Calculated properties

Crystal & Space group & System & Theory & Remark & Result & expt. \\
\hline
NiAuAg3In & P-6m2, hexagonal & - & PBEsol & - & density of states within about 0.2 eV of the Fermi energy 0.417 states/eV per atom & - \\
Nb3Fe & P4/mmm, tetragonal & - & AM05+SOC & - & density of states within about 0.2 eV of the Fermi energy 0.809 states/eV per atom; maximum site-projected spin moment 0.793 μB; max. abs. orbital moment on a single atom 0.032 μB & - \\
CoNi3Al4 & Pmmm, orthorhombic & +2% equibiaxial strain in (100), other strain components zero & LDA & - & density of states within about 0.2 eV of the Fermi energy 0.492 states/eV per atom & - \\
CaMn2Sb2 & P-3m1, trigonal & lattice parameters set to CaMn2Bi2 values & N12 & doubtful: it relaxed to a cell whose proportions differ from the given one's by over 8% & density of states within about 0.2 eV of the Fermi energy 1.204 states/eV per atom; electron spin polarization in an energy window around E_F -33.17 %; maximum site-projected spin moment 2.791 μB & unstrained CaMn2Sb2 (P-3m1): ordered moment = 3.4 μB (for Mn, neutron diffraction) \\
Hf3InO & Cmcm, orthorhombic & ε_biax = -1.5% in the (001) plane & r2SCAN & - & density of states within about 0.2 eV of the Fermi energy 0.412 states/eV per atom; E_strain 7.280 meV/atom; mean in-plane stress σ_∥ (positive = tensile) -4.634 GPa & - \\
Nd2Ir3RhGe4 & P-4m2 & at 5 GPa & OFR2 & - & density of states within about 0.2 eV of the Fermi energy 0.522 states/eV per atom & - \\
Sr2Au3Ag4 & Fmmm & +1.5% uniaxial strain along [001] & r2SCAN & - & density of states within about 0.2 eV of the Fermi energy 0.334 states/eV per atom; E_strain 1.268 meV/atom; uniaxial stress (+ tensile, − compressive) 1.118 GPa & - \\
ordered Hf0.125Zr0.875 & Immm, orthorhombic & - & WC & - & density of states within about 0.2 eV of the Fermi energy 1.097 states/eV per atom & - \\